When ordered Hg0.8Cd0.2Te (space group Imm2, No. 44) is calculated with Stillinger-Weber (force field) (remark: without LO-TO splitting), the ω_max(Γ) is 192 cm-1. Experimentally, Hg0.8Cd0.2Te (alloy, F-43m) has a highest zone-centre phonon of 154.2 cm⁻¹ (film, 30 K, far-infrared reflectivity).
We ran PET-OMAD-S (machine-learned potential) on Zn6SSe5 (space group Cm, No. 8) (remark: without LO-TO splitting) and found that its ω_max(Γ) is 301 cm-1.
When BN (space group Fmm2) (-3% uniaxial strain along [001]) is calculated with GFN1-xTB (tight binding) (remark: without LO-TO splitting), the ω_max(Γ) is 1339 cm-1. Experiment gives unstrained BN (hexagonal, AA' stacking, P63/mmc) a highest zone-centre phonon of 1367 cm⁻¹ (infrared spectroscopy).
When LaYAl2Se6 (lanthanum yttrium aluminum selenide) (space group R32, No. 155) is calculated with SevenNet-l3i5 (machine-learned potential) (remark: without LO-TO splitting), the ω_max(Γ) is 284 cm-1.
We ran MACE-MPA-0 (machine-learned potential) on the Al-W compound AlW2 (space group Fmmm, No. 69) (remark: without LO-TO splitting) and found that its ω_max(Γ) is 281 cm-1.
We ran PET-OMat-S (machine-learned potential) on spinel CdCr2S4 (space group Fd-3m) (+2.25% biaxial strain in the (001) plane) (remark: without LO-TO splitting) and found that its ω_max(Γ) is 360 cm-1. Measurements on unstrained CdCr2S4 (cubic spinel, Fd-3m) find a highest zone-centre phonon of 396 cm⁻¹ (single crystal, Raman scattering).
We ran DFT (PBEsol) on Ga2NAs (space group P-4m2) (remark: without LO-TO splitting) and found that its ω_max(Γ) is 454 cm-1.
We ran DFT (PBE) on L10 PtZn (space group P4/mmm) (at 3 GPa) (remark: without LO-TO splitting) and found that its ω_max(Γ) is 199 cm-1.